Calculated properties

According to PBEsol, MgTi$_2$Rh$_3$ [P4/mmm] (remark: without LO-TO splitting) has a highest phonon wavenumber at q = 0 (without LO–TO splitting) of 335 cm⁻¹.
According to r2SCAN, Ag [Fm-3m] (+1.5% biaxial strain in the (111) plane) has a V/N of 18 Å³ per atom. Measurements on unstrained Ag (Fm-3m) find a volume of 17.05 Å³/atom (293 K, diffraction).
At the MGGAC level, InAl$_3$Sb$_4$ [P3m1] ((11$\bar{2}$0) biaxial strain, ε$_∥$ = +3%, ε$_⊥$ = 0) shows a theoretical E$_g$ (direct) of 1.487 eV.
At the r2SCAN level, CdB$_2$PbO$_6$ [R$\bar{3}$] shows a hole effective mass m$_h$* harmonically averaged over directions of 1.503 m_e.
According to WC, Rb$_2$PdF$_6$ [P$\bar{3}$m1] (at 5 GPa) has a theoretical E$_g$ (direct) of 2.248 eV.
At the PBEsol level, KRhSe2 [P-3m1] shows an elastic Debye temperature θ$_D$ of 277.9 K.
According to r2SCAN+D3(BJ), Hg$_2$Te$_2$Se$_3$S [Cm] ((001) biaxial strain, ε$_∥$ = +1.5%, ε$_⊥$ = 0) has a lowest zone-center optical phonon frequency (negative if imaginary) of -59.45 cm⁻¹.
At the r2SCAN level, CuFe$_2$IO$_6$ [R3] shows an E$_{form}$ of -0.9 eV per atom.
At the HSE06 level, Ga$_2$Al$_3$P$_5$ [I$\bar{4}$m2] (lattice parameters set to Ga$_2$Al$_3$As$_5$ values) shows a theoretical E$_g$ (direct) of 2.330 eV.
According to LDA (VWN), CrIr3 [Pm-3m] (+1.5% biaxial strain in the (110) plane) has a theoretical energy band gap of 0.0 eV.
According to r2SCAN, Pt$_2$Pd$_2$CoNi$_3$ [C2/m] has a mass density of 13.26 g/cc, a mean nearest-neighbour (NN) spacing of 2.613 Å, a lattice parameter a of 8.922 Å, a cell parameter along the b axis of 5.447 Å, a c-axis length of 5.450 Å and an angle β between the conventional lattice vectors a and c of 127.6 deg.
At the PET-OMAD-S (machine-learned potential) level, Y$_3$Sc$_2$AlN$_6$ [Cmmm] shows an E$_{form}$ of -1.7 eV per atom.